DFT results

We ran AM05 on AlGaInP3 [P3m1] ((0001)-plane biaxial strain: -1%) and found that its volume is 21.7 Å3/atom.
When zinc-blende indium bismuthide ((110)-plane biaxial strain: +3%) is calculated with PET-OMat-S (machine-learned potential), the volume is 42.0 Å3/atom. When unstrained InBi (P4/nmm) is measured, the volume is 29.88 Å³/atom (diffraction).
When In2Al3P2As3 [R3m] is calculated with MACE-MPA-0 (machine-learned potential), the volume is 24.5 Å3/atom.
When Cd2Rb2Cl3I3 [P-4m2] is calculated with PBE, the volume is 36.7 Å3/atom.
We ran CHGNet 0.3.0 (machine-learned potential) on NaMgHBr2 [Pmmm] (at 0.5 GPa) and found that its volume is 22.0 Å3/atom.
When MoWZr2N4 [Cm] ((001)-plane biaxial strain: -0.5%) is calculated with PBEsol, the volume is 10.8 Å3/atom.
When PtNiSi2 [Pmn21] (-0.5% uniaxial strain along [010]) is calculated with SevenNet-0 (machine-learned potential), the volume is 13.8 Å3/atom.
When NbAlPbLaO6 [F-43m] (at 5 gigapascals) is calculated with PBE, the volume is 12.0 Å3/atom.
We ran SevenNet-0 (machine-learned potential) on ScY2O4Cl [P4/mmm] and found that its volume is 16.2 Å3/atom.
We ran r2SCAN+D3(BJ)-ATM on chalcopyrite CuGaTe2 [I-42d] (-1.6% biaxial strain in the (001) plane) and found that its volume is 26.5 Å3/atom.
When Ho3CrB7 [Cmcm] is calculated with PBE, the volume is 11.4 Å3/atom. When Ho3CrB7 (Cmcm) is measured, the volume is 11.37 Å³/atom (diffraction).
We ran PBE on Au2Sb [P4/nmm] and found that its volume is 21.5 Å3/atom.
When Ni6PtFe [Pmm2] ((001)-plane biaxial strain: -1%) is calculated with PBE, the volume is 11.6 Å3/atom.
We ran PBE on ZnMgHg2Cd6Te10 [Pm] ((001)-plane biaxial strain: -1%) and found that its volume is 35.0 Å3/atom.
When tin [Pm-3m] is calculated with r2SCAN+D3(BJ), the volume is 28.0 Å3/atom. Measurements on Sn (I41/amd) find a volume of 27.06 Å³/atom (298 K, diffraction).
We ran optB88-vdW on Ge4S3Se5 [C2] ((001)-plane biaxial strain: -1%) and found that its volume is 26.0 Å3/atom.
When B2 WMo [Pm-3m] is calculated with PBE+rVV10L, the volume is 15.9 Å3/atom.
When Al6Cd4O12S [I-43m] is calculated with PET-OMat-S+D3(BJ) (machine-learned potential), the volume is 15.2 Å3/atom.
We ran r2SCAN on InC [P63/mmc] and found that its volume is 16.3 Å3/atom.
When Zn7HgSe4S4 [Pm] ((001)-plane biaxial strain: +1%) is calculated with PET-MAD-S 1.6 (machine-learned potential), the volume is 22.2 Å3/atom.
We ran PBEsol on niobium pentoxide [I4/mmm] (at 7.5 gigapascals) and found that its volume is 17.8 Å3/atom. Experimentally, Nb2O5 (C2/c) at ambient pressure has a volume of 11.91 Å³/atom (diffraction).
We ran PBEsol on SnCaO2 [Pmma] and found that its volume is 15.2 Å3/atom.
When AlScLa2O6 [I4/m] is calculated with PBEsol, the volume is 11.9 Å3/atom.
We ran PBEsol on L12 MnNi3 [Pm-3m] and found that its volume is 10.8 Å3/atom. As measured, it has a volume of 11.60 Å³/atom (diffraction).